Calculated properties

Compound; Symmetry; Case; experimental value; Functional; Remark; Calculated smallest valence-to-conduction band gap at the same k-point [eV]
trigonal ordered CuAl₀.₅Ga₀.₅O₂; No. 164; -; -; PBE; -; 1.948
InGaS2; R3m; sheet, 2 layers; -; HSE06@PBE; -; 2.250
monoclinic Zn₆SeTe₅; No. 5; (100) facet, 19.1 Å thick film; -; PBEsol; -; 1.425
rhombohedral GeBiSbTe₄; No. 160; freestanding sheet, 1 layer thick; bulk GeBiSbTe4 (trigonal, R-3m): band gap = 0.2 eV; optB88-vdW; -; 0.581
orthorhombic arsenic; No. 64; freestanding sheet, 1 layer thick; bulk As (black arsenic, Cmce): band gap = 0.3 eV (direct, bulk); r2SCAN+D3(BJ); -; 1.060
monoclinic indium(II) selenide; -; freestanding sheet, 1 layer thick; bulk InSe (rhombohedral, R3m): smallest direct gap = 1.35 eV; PBE0@PBE; -; 3.346
monoclinic Ga₃Te₂Se; No. 8; freestanding sheet, 1 layer thick; Ga3Te2Se (alloy, C2/m): band gap = 1.78 eV (nanostructure, room-temperature photoluminescence); PBE+D3(BJ); -; 1.585
trigonal dicalcium nitride hydride; No. 164; (101̄0) facet, 6.0 Å thick film; -; LDA; -; 1.972
hexagonal boron nitride; No. 187; freestanding sheet, 4-layer slab; BN (hexagonal (layered), P63/mmc): smallest direct gap = 6.42 eV (film, 300 K, photocurrent excitation spectroscopy); rSCAN; -; 5.073
tetragonal ordered Hf₀.₅Ti₀.₅O₂; No. 109; -; -; HSEsol; -; 4.100
tetragonal indium gallium phosphide (In₂GaP₃); No. 119; -; -; HSE06@PBE; -; 1.345
monoclinic AlGaNP; No. 8; -; -; HSE06@PBE; -; 1.019
rhombohedral ordered AlSb₀.₅P₀.₅; No. 160; (112̄0) facet, 8.2 Å thick film; -; HSE06; -; 1.857
MoSTe; R3m; sheet, 2 layers; -; HSEsol; -; 0.884
rhombohedral ordered GaP₀.₈As₀.₂; No. 160; (112̄0) facet, 7.8 Å thick film; GaP0.8As0.2 (alloy, F-43m): smallest direct gap = 2.44 eV (polycrystal, 1e+17 carriers per cm³, 300 K, electroreflectance); HSE06; -; 2.326
rhombohedral dithallium oxide; No. 166; -; -; r2SCAN+rVV10; -; 0.917
CdI2-type hafnium(IV) sulfide; -; freestanding sheet, 5-layer slab; -; HSE06@PBE; -; 2.846
orthorhombic lead tin sulfide (PbSnS₂); No. 38; (010) facet, 8.1 Å thick film; -; HSE06@PBE; doubtful; 1.838
rhombohedral calcium thallium scandium nitride (CaTlScN₂); No. 160; (112̄0) facet, 5.1 Å thick film; -; rev-vdW-DF2; -; 1.070
rhombohedral PbSiC₂; No. 160; -; -; HSE06@PBE; -; 1.651
TiO2; P6222; (11-20) surface, 12.4 Å film; bulk TiO2 (anatase, I41/amd): smallest direct gap = 3.5 eV; r2SCAN+D3(BJ)-ATM; -; 3.646
Cu2InAlO4; P-3m1; (10-10) surface, 10.6 Å film; -; r2SCAN+D3(BJ)-ATM; -; 1.134
rhombohedral SrHfSbBi; No. 160; (112̄0) facet, 8.5 Å thick film; -; optB88-vdW; doubtful: the gap is so narrow that the bands may be crossed or inverted; 0.065
rock-salt GaN; Fm-3m; -; GaN (wurtzite, P63mc): band gap = 3.44 eV (300 K); HSE06; -; 3.623
InAl2N3; Cmc21; -; -; PBE0@PBE; -; 4.125
zinc-blende cadmium(II) telluride; -; (110) facet, 11.5 Å thick film; bulk CdTe (F-43m): band gap = 1.56 eV (0 K); PBEsol; -; 1.308
Sb2Te3; R-3m; sheet, 1 layer; -; PBE+D3(BJ); -; 0.845
orthorhombic ordered W₀.₅Mo₀.₅O₃; No. 26; freestanding sheet, 2-layer slab; -; HSE06@PBE; -; 3.197
rock-salt caesium bromide; -; (001) facet, 14.4 Å thick film; bulk CsBr (CsCl type, Pm-3m): band gap = 7.3 eV (mostly low-temperature values); HSE06; -; 5.318
Hg3AsSe3SI; P63mc; -; -; r2SCAN+D3(BJ); -; 1.643
tetragonal indium tungsten oxide (In₂WO₆); No. 136; (001) facet, 4.8 Å thick film; -; PBE; -; 0.971
trigonal indium aluminum arsenide (In₂AlAs₃); No. 156; -; -; HSEsol; -; 0.706